Within HSE06+D3, Na<sub>2</sub>ZrCl<sub>6</sub> (No. 148) is found to have a magnetization M of 0.00 Bohr magnetons per atom.

Li<sub>2</sub>CoSiO<sub>4</sub> (No. 31) was studied in r2SCAN+U, where its magnetization M equals 0.00 Bohr magnetons per atom.

GdAl<sub>2</sub>Ge<sub>2</sub> (No. 164) was studied in GGA-PBE, where its magnetization M equals 1.39 Bohr magnetons per atom.

Sr<sub>3</sub>Co<sub>2</sub>O<sub>6</sub> (No. 44) was studied in r2SCAN+U, where its magnetization M equals 0.00 Bohr magnetons per atom. In the lab, Sr3Co2O6 (R-3c) shows a saturation moment per atom of 0.4091 μB (powder, in a saturating field, SQUID magnetometry).

Within rev-vdW-DF2, HAsOBr<sub>2</sub> (No. 2) is found to have a magnetization M of 0.00 Bohr magnetons per atom.

Within r²SCAN, La<sub>3</sub>Co<sub>2</sub>Sn<sub>7</sub> (No. 65) is found to have a magnetization M of 0.12 Bohr magnetons per atom.

Mg2BN2(N3) (R-3m) was studied in r²SCAN, where its magnetization M equals 0.00 Bohr magnetons per atom.

MnGeTe3 (P-31m) was studied in r²SCAN, where its magnetization M equals 0.80 Bohr magnetons per atom.

Within r²SCAN, RuSn (P213) is found to have a magnetization M of 0.00 Bohr magnetons per atom.

LuCu5S4 (Pmc21) was studied in r²SCAN, where its magnetization M equals 0.00 Bohr magnetons per atom.

BiNb<sub>2</sub>S<sub>4</sub> (No. 164) was studied in r2SCAN+rVV10, where its magnetization M equals 0.00 Bohr magnetons per atom.

Ba<sub>3</sub>Mn<sub>9</sub>Sb<sub>2</sub>As<sub>6</sub> (No. 119) was studied in r2SCAN+rVV10, where its magnetization M equals 0.25 Bohr magnetons per atom.